ScPd6Cu (Fm-3m) by r²SCAN → enthalpy of formation -0.43 eV per atom
Cu3ScS3 (P-31m, trigonal) by HSE → net magnetic moment μ 0.00 Bohr magnetons per atom
Cs4LaTaP4 (I222, orthorhombic) by r²SCAN → net magnetic moment μ 0.00 Bohr magnetons per atom
CrVP2S6 (C2) by r2SCAN+rVV10 → enthalpy of formation -0.68 eV per atom
K2Pb2BiSb (P3m1, trigonal) by r²SCAN → mean atomic volume 39.2 Å³/atom
SrAg4Sb2 (R-3m, rhombohedral) by r²SCAN → net magnetic moment μ 0.00 Bohr magnetons per atom
V2W3SiC4 (P-6m2) by GGA-PBE → enthalpy of formation -0.25 eV per atom
Ti6Bi2N (P-3m1, trigonal) by r²SCAN → mean atomic volume 16.7 Å³/atom
GdNiSi2 (Cmcm, orthorhombic) by r²SCAN → mean atomic volume 16.4 Å³/atom
La4O4Se3 (P-1, triclinic) by r2SCAN+rVV10 → mean atomic volume 21.0 Å³/atom; vs experiment: La4O4Se3 (Amm2): volume = 21.19 Å³/atom (diffraction)
Na2CaH4 (Cmmm, orthorhombic), gap: G0W0, wavelength: 589, thickness: 500 by r2SCAN with independent particles and G0W0's gap, at 589 nm → refractive index n at 589 nm (below the direct band gap) 1.65, refractive-index anisotropy Δn at 589 nm (when below the direct energy gap) 0.045
Ag2PdCl4 (Cmce) by GGA-PBE → mass density 4.43 g cm⁻³, energy relative to the most stable decomposition products 8 meV/atom, cohesive energy Ec 2.56 eV per atom
Rb2HfTe3 (Cmc2_1, orthorhombic) by GGA-PBE → mass density 4.62 g cm⁻³, energy relative to the most stable decomposition products 9 meV/atom, cohesive energy Ec 3.53 eV per atom
Sr3MnS5 (P6_3/m, hexagonal) by r²SCAN → mean atomic volume 22.8 Å³/atom
CaCr2O4 (P2_1/m, monoclinic) by r²SCAN → net magnetic moment μ 0.00 Bohr magnetons per atom
KOs2O6 (P4/mmm, tetragonal) by GGA-PBE → enthalpy of formation -1.12 eV per atom
Na2AuSb (Cmcm, orthorhombic) by r2SCAN+rVV10 → mass density 6.03 g cm⁻³, energy relative to the most stable decomposition products -62 meV/atom, cohesive energy Ec 2.73 eV per atom
LiF (P6_3/mmc, hexagonal) by r²SCAN → mean atomic volume 9.3 Å³/atom; vs experiment: LiF (Fm-3m): volume = 8.17 Å³/atom (diffraction)
TlIrS2 (R-3m, rhombohedral) by r2SCAN+rVV10 → mean atomic volume 20.1 Å³/atom
Eu2GeO4 (P2_1, monoclinic) by r²SCAN → mass density 6.62 g cm⁻³, cohesive energy Ec 5.41 eV per atom, total density of states (TDOS) at EF 0.07 per eV per atom
AlCrVO7 (P1) by r2SCAN+U → mean atomic volume 17.8 Å³/atom
rhombohedral TiF3 (R-3c) by r²SCAN → mass density 3.10 g cm⁻³, energy relative to the most stable decomposition products -180 meV/atom, cohesive energy Ec 5.48 eV per atom; vs experiment: density = 2.98 g/cm³, cohesive energy = 5.36 eV per atom (heats of formation)
Rh3H8 (I4/mmm, tetragonal) by r²SCAN → mean atomic volume 6.7 Å³/atom
Na5Li3Fe2O10 (P-1, triclinic) by r2SCAN+U → relative mass loss Δm/m0 for the first O2 release step 7.9 %